Simulation summary

formula, symmetry, case, method, result, measured
NiCu4Ga, C2/m, -, DFT-r2SCAN, resistivity times mean free path along worst axis 11.1 ×10⁻¹⁶ Ω m², -
Cs2Sr2PuO6, C2/m, -, DFT-r2SCAN, hole mass (along b) 17 m_e; hole mass (at 9° from the normal to the ab plane) 35 m_e; hole mass (at 9° from a) 39 m_e, -
RbKCoO3, P21/m, -, r²SCAN+U, "electrons per atom (filled shells, O 2p) 5.0; band centre from the valence band top (filled shells, O 2p) -2.29 eV", -
triclinic (C6H4O2)(C6I2F4), "P-1, no. 2", -, r²SCAN+rVV10, hole mass (at 12° from a) 2.0 m_e; hole mass (at 15° from the normal to the ac plane) 2.9 m_e; hole mass (at 2° from the normal to the ab plane) 14 m_e, -
tetragonal La2Rh4GaSb3 (lanthanum rhodium gallium antimonide), "P-4m2, no. 115", -, DFT-r2SCAN, field gradient Vzz (La) 2.73 ×10²¹ V/m²; field gradient's asymmetry (La) 0.76; quadrupole coupling size (La) 13.6 MHz; highest NQR line (La) 2.74 MHz; field gradient Vzz (Ga) -4.42 ×10²¹ V/m²; field gradient's asymmetry (Ga) 0.00, -
Ba3In4Bi2, C2/m, -, r²SCAN+rVV10, sunlight absorbed by an opaque piece 50 %; daylight through a 10 nm film 21 %; width of hyperbolic range 0.00 eV; mean interband ε2 from 800 to 2500 nm 19, -
GdCl2F, C2/c, -, DFT-r2SCAN, largest spin moment within a sphere 6.84 μB, -
cubic Ti-Be compound TiBe, "Pm-3m, no. 221", -, DFT-r2SCAN, absorption of a small sphere in water (400 to 700 nm) 11 μm²/μm³; absorption of a small sphere in water (700 to 1350 nm) 4.2 μm²/μm³, -
stannite-type Cu2ZnSnSe4, -, -, DFT-r2SCAN, permittivity at 633 nm (ε1) 7.0; permittivity at 633 nm (ε2) 3.8, -
USb, Pm-3m, -, r²SCAN+rVV10, net magnetic moment 1.50 μB/atom, -
monoclinic ZnPtF5 (zinc platinum fluoride), "C2/c, no. 15", -, DFT-r2SCAN, volume 14.1 Å³/atom, -
orthorhombic TiSn3O8 (titanium tin oxide), "Immm, no. 71", -, DFT-r2SCAN, mean electron effective mass 1.40 m_e, -
monoclinic Zr6As2N, "C2/m, no. 12", -, DFT-r2SCAN, absorption of a small sphere in water (400 to 700 nm) 14 μm²/μm³; absorption of a small sphere in water (700 to 1350 nm) 5.3 μm²/μm³, -
monoclinic Sr2AgTcO6 (strontium silver technetium oxide), "P2_1/c, no. 14", -, DFT-r2SCAN, electron mass (at 17° from c) 0.88 m_e; electron mass (along b) 1.9 m_e; electron mass (at 17° from the normal to the bc plane) 4.5 m_e, -
orthorhombic Zr5Sb (zirconium antimonide), "Cmmm, no. 65", -, DFT-r2SCAN, states at the Fermi level per eV per atom of its element (Zr 4d) 1.18; states at the Fermi level per eV per atom of its element (Sb 5s) 0.025; states at the Fermi level per eV per atom of its element (Sb 5p) 0.17, -
trigonal K3CeSb2O6, "P-3m1, no. 164", -, DFT-HSE06, calculated least direct gap 2.30 eV, -
cubic Nb-Mn-Ru-Al compound NbMnRuAl, "F-43m, no. 216", -, DFT-r2SCAN, permittivity at 633 nm (ε1) 9.7; permittivity at 633 nm (ε2) 23, -
tetragonal CsOsRhP2 (cesium osmium rhodium phosphide), "I-4m2, no. 119", -, DFT-r2SCAN, mean Bader basin volume (Cs) 34.0 Å³; mean Bader basin volume (Os) 19.6 Å³; mean Bader basin volume (Rh) 17.5 Å³; mean Bader basin volume (P) 21.3 Å³, -
Cu3Ag, Imma, -, DFT-r2SCAN, resistivity times mean free path along worst axis 7.83 ×10⁻¹⁶ Ω m², -
tetragonal Ca-Pt-Au compound Ca5Pt4Au, "P4/mmm, no. 123", -, DFT-r2SCAN, bulk modulus 72 GPa, -
tetragonal MnOF, "P4_12_12, no. 92", -, r²SCAN+U, gap slope with pressure 18.8 meV/GPa; calculated gap slope with log volume -3.17 eV; calculated least direct gap slope with log volume -3.17 eV; log moment slope with log volume 0.23; hydrostatic bulk modulus 169 GPa, -
ZrTi2B6, P6/mmm, -, DFT-r2SCAN, resistivity times mean free path along worst axis 26.2 ×10⁻¹⁶ Ω m², -
Na3CuH4, Pmn21, -, r²SCAN with spin–orbit coupling, valence spin splitting 4 meV; valence spin splitting coefficient α 0.05 eV Å; conduction spin splitting 5 meV, -
tetragonal Li4TcH5 (lithium technetium hydride), "I4/m, no. 87", -, DFT-r2SCAN, energy above hull 0.0 meV/atom; cohesive energy 2.83 eV/atom; density 2.69 g/cm³, -
orthorhombic Mg-Pd-Sn compound Mg3PdSn, "Pmma, no. 51", -, DFT-r2SCAN, mean Bader basin volume (Mg) 7.6 Å³; mean Bader basin volume (Pd) 38.2 Å³; mean Bader basin volume (Sn) 42.0 Å³, -
MgTi2MnIr2Al2, P-4m2, -, DFT-r2SCAN, states at the Fermi level 0.24 per eV per atom, -
triclinic C15H13Cl2NOS, "P-1, no. 2", -, r²SCAN+rVV10, "electrons per atom (filled shells, C 2p) 2.8; band centre from the valence band top (filled shells, C 2p) -5.55 eV; electrons per atom (filled shells, H 1s) 0.7; band centre from the valence band top (filled shells, H 1s) -6.25 eV; electrons per atom (filled shells, O 2p) 4.6; band centre from the valence band top (filled shells, O 2p) -3.48 eV", -
triclinic C30H32N6NiO4P2S4, "P-1, no. 2", -, r²SCAN+rVV10, formation energy -0.12 eV/atom, -
PtRhSnO6, P42nm, 119Sn Mössbauer spectrum, DFT-r2SCAN, isomer shift against CaSnO3 or SnO2 (Sn) 0.20 mm/s; quadrupole splitting (Sn) -0.67 mm/s; field gradient Vzz (Sn) 7.87 ×10²¹ V/m²; field gradient's asymmetry (Sn) 0.37, -
hexagonal YScCTe, "P-6m2, no. 187", -, DFT-r2SCAN, interband ε2 (3 eV) 6.9; interband ε2 (5 eV) 8.6, -
monoclinic BaIn2O4 (barium indium oxide), "P2_1/c, no. 14", -, DFT-HSE06, calculated band gap 2.71 eV, "band gap = 2.8 eV (monoclinic, powder, diffuse reflectance)"
tetragonal Y-Cu-Ga compound Y2CuGa12, "P4/nbm, no. 125", -, DFT-r2SCAN, states at the Fermi level per eV per atom of its element (Y 4d) 0.30; states at the Fermi level per eV per atom of its element (Cu 3d) 0.047; states at the Fermi level per eV per atom of its element (Ga 4s) 0.047; states at the Fermi level per eV per atom of its element (Ga 4p) 0.12, -